Computed values

GGA-PBEsol gives VWN (R3m) an intrinsic resistivity at 300 K of 26.9 micro-ohm cm.
GGA-PBEsol predicts that L12 Pd₃Sc (Pm3̄m) has an intrinsic resistivity at 300 K of 11.4 micro-ohm cm.
GGA-PBEsol predicts that bcc V (ε_[001] = +1.5%, uniaxial) (remark: doubtful) has an intrinsic resistivity at 300 K of 24.3 micro-ohm cm. When unstrained V (Im-3m) is measured, the resistivity is 19.9 μΩ cm (293 K).
GGA-PBEsol gives MoSb (P6̄m2) an intrinsic resistivity at 300 K of 21.4 micro-ohm cm.
r²SCAN gives LaRh3B2 (P6/mmm) an intrinsic resistivity at 300 K of 34.1 micro-ohm cm.
GGA-PBEsol gives rock-salt SnAs (ε_[001] = +2%, uniaxial) an intrinsic resistivity at 300 K of 8.7 micro-ohm cm. Experimentally, unstrained SnAs (Fm-3m) has a resistivity of 50 μΩ cm (298 K).
GGA-PBEsol predicts that gamma-MoC (P-6m2) (+1.5% uniaxial strain along [11-20]) has an intrinsic resistivity at 300 K of 7.9 micro-ohm cm. In experiments on unstrained MoC (hexagonal), the resistivity is 50 μΩ cm.
r²SCAN predicts that rock-salt ZrC (Fm-3m) has an intrinsic resistivity at 300 K of 18.1 micro-ohm cm. In the lab, ZrC (Fm-3m) shows a resistivity of 42 μΩ cm (298 K).
r²SCAN predicts that OsTi (Pm3̄m) (at the lattice parameters of HfOs) has an intrinsic resistivity at 300 K of 9.3 micro-ohm cm.
GGA-PBEsol gives AlNbWC (P6̄m2) an intrinsic resistivity at 300 K of 19.8 micro-ohm cm.
GGA-PBEsol predicts that Au₅Ba (P6/mmm) has an intrinsic resistivity at 300 K of 22.6 micro-ohm cm.
GGA-PBEsol gives CsCl-type CuY an intrinsic resistivity at 300 K of 17.5 micro-ohm cm.
GGA-PBEsol gives GaTa₂C MAX phase an intrinsic resistivity at 300 K of 18.0 micro-ohm cm.
r²SCAN gives Y2C (R-3m) an intrinsic resistivity at 300 K of 59.8 micro-ohm cm. When Y2C (R-3m) is measured, the resistivity is 446 μΩ cm (293 K).
GGA-PBEsol predicts that In₂Li₃ (R3̄m) has an intrinsic resistivity at 300 K of 11.5 micro-ohm cm.
r²SCAN gives AlB2-type ZrB₂ (P6/mmm) an intrinsic resistivity at 300 K of 5.2 micro-ohm cm. Measurements on it find a resistivity of 9.2 μΩ cm (AlB2 type, 293 K).
GGA-PBEsol gives LiAg (I4₁/amd) (at the lattice parameters of AgAl) an intrinsic resistivity at 300 K of 6.9 micro-ohm cm.
GGA-PBEsol gives Al₂CuIr (P4/mmm) an intrinsic resistivity at 300 K of 11.6 micro-ohm cm.
GGA-PBEsol predicts that WGe (P6̄m2) has an intrinsic resistivity at 300 K of 13.1 micro-ohm cm.
GGA-PBEsol predicts that hcp Zn (P6₃/mmc) (remark: doubtful) has an intrinsic resistivity at 300 K of 5.4 micro-ohm cm. In the lab, Zn (P63/mmc) shows a resistivity of 5.9 μΩ cm (cph).
GGA-PBEsol gives MoNb (P2₁/m) an intrinsic resistivity at 300 K of 5.2 micro-ohm cm.
GGA-PBEsol gives NiCuRu₂ (P3m1) an intrinsic resistivity at 300 K of 15.4 micro-ohm cm.
r²SCAN predicts that W₂TiCN₂ (P6̄m2) has an intrinsic resistivity at 300 K of 26.3 micro-ohm cm.
GGA-PBEsol predicts that B2 GaRu (Pm3̄m) (external pressure of 1.5 GPa) has an intrinsic resistivity at 300 K of 10.8 micro-ohm cm.
r²SCAN predicts that rock-salt TiN (uniaxial strain ∥ [001]: +3.6%, transverse dimensions constant) has an intrinsic resistivity at 300 K of 22.5 micro-ohm cm. In experiments on unstrained TiN (Fm-3m), the resistivity is 21.7 μΩ cm (bulk).
GGA-PBEsol gives WMoCAl (P3m1) (at the lattice parameters of WMoCSi) an intrinsic resistivity at 300 K of 28.4 micro-ohm cm.
r²SCAN predicts that antiperovskite Ti3InC (Pm-3m) (on the lattice of Ti3AlC) has an intrinsic resistivity at 300 K of 40.1 micro-ohm cm.
r²SCAN gives B2 PdCu (Pm-3m) an intrinsic resistivity at 300 K of 3.7 micro-ohm cm. In the lab, it shows a resistivity of 5.48 μΩ cm (polycrystal, 295 K, resistometry).
r²SCAN gives NiSi₂ (Fm3̄m) (ε_[001] = -0.75%, uniaxial) an intrinsic resistivity at 300 K of 11.6 micro-ohm cm. In experiments on unstrained NiSi2 (Fm-3m), the resistivity is 50 μΩ cm (295 K).
GGA-PBEsol predicts that cubic LaH₂ has an intrinsic resistivity at 300 K of 16.3 micro-ohm cm. When it is measured, the resistivity is 30 μΩ cm (295 K).
GGA-PBEsol predicts that D022 Al₃Ta (-1.2% isotropic strain within the (110) plane) (remark: doubtful) has an intrinsic resistivity at 300 K of 22.5 micro-ohm cm. In experiments on unstrained Al3Ta (I4/mmm), the resistivity is 141.9 μΩ cm.
GGA-PBEsol gives VTa (Pm3̄m) an intrinsic resistivity at 300 K of 18.3 micro-ohm cm.